Calculated properties

PBE+D3(BJ) predicts that SbTaP2I2 [P-6m2] has a density of 6.446 g/cm³, a mean distance to the nearest neighbour of 2.776 Å, a lattice constant a of 3.823 Å, a lattice constant c of 12.59 Å and a mean distance from the P site to its 4 nearest neighbours of 2.450 Å. rev-vdW-DF2 gives orthorhombic GeS (+2.4% (100) biaxial strain) a lattice constant a of 10.48 Å, a lattice constant b of 3.776 Å, a lattice constant c of 4.382 Å, a density of 4.010 g/cm³, a mean distance to the nearest neighbour of 2.454 Å and a shortest distance from S to its first shell of neighbours of 2.454 Å. In experiments on GeS (Pnma), a = 10.44, b = 3.65, c = 4.3 Å (diffraction, on the paper's own axes). In experiments on unstrained GeS (Pnma), the density is 4.24 g/cm³ (single crystal, 298 K). revPBE predicts that Cu₂GePSb [P4mm] (at the lattice parameters of Cu₂GePAs) has a density of states within about 0.2 eV of the Fermi level of 0.316 states/eV per atom. DFT (LDA) predicts that MnPdOSe [Cm] has a mean distance from the Mn site to its 3 nearest neighbours of 1.934 Å. DFT (LDA) gives cubic perovskite BaTiO₃ (ε_biax = +2% in the (001) plane, all other strains zero) an energy relative to the unstrained cell of 13.01 meV/atom and a mean in-plane stress, positive in tension of 8.231 GPa. DFT (r2SCAN) gives RbMgScN₂ [P4̄m2] a calculated smallest direct gap of 2.587 eV. rigid-ion Morse (force field) gives Ba₂SnTiO₆ [P4mm] (+4.5% shear, axes [001] and [100]) (remark: doubtful) an energy relative to the unstrained cell of 9.479 meV/atom and a shear stress of 5.034 GPa. DFT-PBE gives SmFe₄Al₈ [I4/mmm] a lattice constant a of 8.747 Å and a lattice constant c of 5.031 Å. DFT-PBE gives La₃MnBr₃ [Pm3̄m] (remark: not the ground state) a formation energy of -1.1 eV/atom. DFT-PBE predicts that ordered AlP₀.₅As₀.₅ [R3m] has a volume of 22 Å³/atom. DFT (r2SCAN) predicts that Ta2Nb4AsP5 [Imm2] (+2% uniaxial strain along [001]) has an energy relative to the unstrained cell of 4.147 meV/atom and a uniaxial stress, positive in tension of 4.294 GPa. GFN1-xTB (tight binding) gives 4H-SiC (remark: without LO-TO splitting) a highest zone-center phonon frequency of 759 cm-1. As measured, SiC (3-layer polytype, F-43m) has a highest zone-centre phonon of 795 cm⁻¹ (Raman). RPBE predicts that BaCaHfTiO6 [F-43m] has a volume of 14 Å³/atom. DFT-PBE gives ordered BaZr₀.₅Ti₀.₅O₃ [P4/mmm] (+2% (001) biaxial strain) a lattice constant a of 5.947 Å, a lattice constant c of 4.110 Å, a density of 5.823 g/cm³, a mean distance to the nearest neighbour of 2.225 Å, a shortest distance from Zr to its first shell of neighbours of 2.055 Å and a longest distance from Zr to its first shell of neighbours of 2.165 Å. DFT-PBEsol predicts that cubic perovskite YAlO₃ [Pm3̄m] has a longitudinal speed of sound in a polycrystal of 8.694 km/s, a transverse speed of sound in a polycrystal of 5.203 km/s and an elastic Debye temperature of 797.2 K. In the lab, YAlO3 (Pnma) shows a longitudinal speed of sound of 8.13 km/s (at room temperature, from the elastic moduli and density). In the lab, YAlO3 (perovskite structure, Pnma) shows a transverse speed of sound of 4.57 km/s (polycrystal). MACE-MPA-0 (machine-learned potential) gives FeCoB2 [Pmn21] (+0.75% biaxial strain in the (010) plane) an energy relative to the unstrained cell of 1.251 meV/atom and a mean in-plane stress, positive in tension of 3.418 GPa. SevenNet-l3i5 (machine-learned potential) predicts that CuSbF₄ [Cmmm] (at 3 gigapascals) (remark: doubtful: it relaxed to a cell whose proportions differ from the given one's by over 8%) has a volume of 15 Å³/atom. DFT-PBE gives ordered ScTa₀.₅Nb₀.₅O₄ [P2] (+4.5% shear, axes [010] and [100]) a mean electron effective mass of 2.19 m_e. DFT-PBE gives BaPbZr₂O₆ [Pmm2] (-0.8% [001] uniaxial strain) a calculated smallest direct gap of 3.616 eV. DFT-PBE predicts that Cs₂WF₄Cl₂ [P4/mmm] has a density of states within about 0.2 eV of the Fermi level of 0.933 states/eV per atom. DFT (LDA) gives rhombohedral GeTe (at 4.5 gigapascals) (remark: doubtful: the gap is so narrow that the bands may be crossed or inverted) a calculated smallest direct gap of 0.204 eV. rev-vdW-DF2 predicts that Pb₃ZrHf₂O₉ [P4mm] (remark: doubtful) has a calculated band gap of 2.3 eV. DFT-PBE predicts that InAl2 [I4/mmm] (at 4 GPa) has a volume of 19 Å³/atom. SevenNet-l3i5 (machine-learned potential) gives ordered K₀.₅Li₀.₅HO [Pm] (-2% (100) biaxial strain) a volume of 13 Å³/atom.